In the lab, ZrTe (Pnma) shows a volume of 24.20 Å³/atom (293 K, diffraction). MnP-type ZrTe (Pnma, orthorhombic) was studied in optB88-vdW, where its atomic volume equals 25.3 Å³/atom. Al6GaSb3As4 (R3m, rhombohedral) was studied in DFT (r2SCAN), where its atomic volume equals 25.6 Å³/atom. Within DFT-LDA, Pb3ZnSTe3 (Amm2, orthorhombic) is found to have an atomic volume of 29.7 Å³/atom. In experiments on GeS (Pnma), the volume is 20.48 Å³/atom (diffraction). Within PBEsol+SOC, cubic GeS (Fm-3m, cubic) is found to have an atomic volume of 19.1 Å³/atom. When Ba2PbO4 (I4/mmm) is measured, the volume is 17.44 Å³/atom (diffraction). Ba2PbO4 (Pbam, orthorhombic) was studied in SevenNet-l3i5 (machine-learned potential), where its atomic volume equals 18.6 Å³/atom. In2BiS (R-3m, rhombohedral) was studied in PET-OMat-S (machine-learned potential), where its atomic volume equals 27.4 Å³/atom. Pb2TiNbO6 (P4/mmm, tetragonal) was studied in HISS, where its atomic volume equals 12.5 Å³/atom. Within r2SCAN+SOC, ZrTa3Al2 (Fmm2, orthorhombic) is found to have an atomic volume of 17.9 Å³/atom. Within DFT (r2SCAN), ZnAl6SnN8 (P-42m, tetragonal) is found to have an atomic volume of 11.1 Å³/atom. Experimentally, CO2 (Pa-3) has a volume of 14.82 Å³/atom (150 K, diffraction). Within TM, CO2 (Cc, monoclinic) is found to have an atomic volume of 7.8 Å³/atom. Ta4WRu3 (I4/mmm) was studied in SevenNet-l3i5 (machine-learned potential), where its atomic volume equals 16.3 Å³/atom. NiCu2Sn4 (C2/m, monoclinic) (uniaxially strained by +1% along [001]) was studied in hybrid DFT (HSE06), where its atomic volume equals 19.1 Å³/atom.